First-principles data

Crystal; Symmetry; System; Method; Remark; Result; measured
hexagonal LaScO₃; P6̄m2; -; B1WC; -; calculated E_gap 2.8 eV; LaScO3 (Pnma): band gap 6.0 eV (onset of optical conductivity)
triclinic Ga₆P₂AsSb₃; P1; neutral V_{Ga} (site 1 of 6), vs. pure elements, 24 atoms/cell; OFR2; doubtful: it includes the strain energy of another functional's geometry; E_f 2.9 eV; -